Simulation summary

| formula | symmetry | system | method | remark | result | observed |
|---|---|---|---|---|---|---|
| calcium scandium bismuth oxide Ca$_2$ScBiO$_6$ | Fm$\bar{3}$m | - | r2SCAN meta-GGA | - | volume per atom 14 A^3/atom | - |
| STO | Imma | - | r2SCAN meta-GGA | - | lowest photon energy hν with α ≥ 10 μm⁻¹ 3.061 eV; refractive index at 589 nm 2.547; extinction coefficient k at 589 nm 0.000; refractive index at 193 nm 1.633 | SrTiO3 (Pm-3m): refractive index 2.41 (visible light) |
| C$_6$H$_8$Cl$_2$N$_2$Pt | P2/c | - | r2SCAN+rVV10 | - | calculated density 2.923 g cm⁻³; mean nearest-neighbour (NN) spacing 1.278 Å; lattice parameter a 6.894 Å; lattice parameter b 10.40 Å; cell length c 6.582 Å; conventional unit cell angle β 115.7 ° | a = 7.087, b = 10.446, c = 6.692 Å (single crystal, 296 K, single-crystal X-ray diffraction, on the paper's own axes) |
| MgZn$_2$SSe$_2$ | P3m1 | - | rSCAN | - | calculated E$_g$ (direct) 0.994 eV | - |
| FeCoSi | P63/mmc | - | rev-vdW-DF2+SOC | - | net spin moment 0.7 μB/atom | - |
| Os$_2$PO$_5$ | I4$_1$/amd | -1% uniaxial deformation along [001] | TASK | - | DOS within ~0.4 eV of E$_F$ 0.093 states/eV per atom | - |
| GeC | R3m | - | DFT (PBEsol) | - | frequency of the lowest Γ-point optical mode (negative values denote imaginary frequencies) 20.43 1/cm | - |
| Al$_3$BN$_2$P$_2$ | P3m1 | - | r2SCAN meta-GGA | - | DOS within ~0.2 eV of E$_F$ 0.034 states/eV per atom | - |
| MgCd2Zn2O5 | Cm | - | DFT (PBEsol) | - | hole effective mass (harmonic mean over directions) 0.310 m0 | - |
| MoTi$_3$S$_6$Se$_2$ | C2/m | constrained to the MoSn$_3$S$_6$Se$_2$ lattice | DFT (PBEsol) | - | calculated band gap E$_g$ 0.0 eV | - |
| ZrPt$_2$SSe$_5$ | P3m1 | - | DFT-LDA | doubtful: it includes the strain energy of another functional's geometry | formation energy -0.7 eV per atom | - |
| B$_2$S$_2$O$_9$ | C2 | +1.5% equibiaxial strain in (001) | HSE06+D3 | - | longest O–neighbour distance in the first coordination sphere 1.515 Å; relative change in the (001) interplanar spacing -1.006 % | - |
| lead mercury zinc sulfide Pb$_3$HgZn$_3$S$_7$ | R3m | - | PET-OMat-S (machine-learned potential) | - | formation energy -0.5 eV per atom | - |
| Ru$_3$Ga intermetallic | Fm$\bar{3}$m | - | LDA (VWN) | - | net spin moment 0.2 μB/atom | - |
| Sc$_3$Te$_2$S$_2$ | C2/m | - | r2SCAN meta-GGA | - | DOS within ~0.2 eV of E$_F$ 0.450 states/eV per atom | - |
| NbMo2CrN4 | P3m1 | P3m1 order with 14% unlike pairs | r2SCAN meta-GGA | - | calculated density 8.367 g cm⁻³; mean nearest-neighbour (NN) spacing 2.133 Å; lattice parameter a 2.845 Å; cell length c 22.25 Å | - |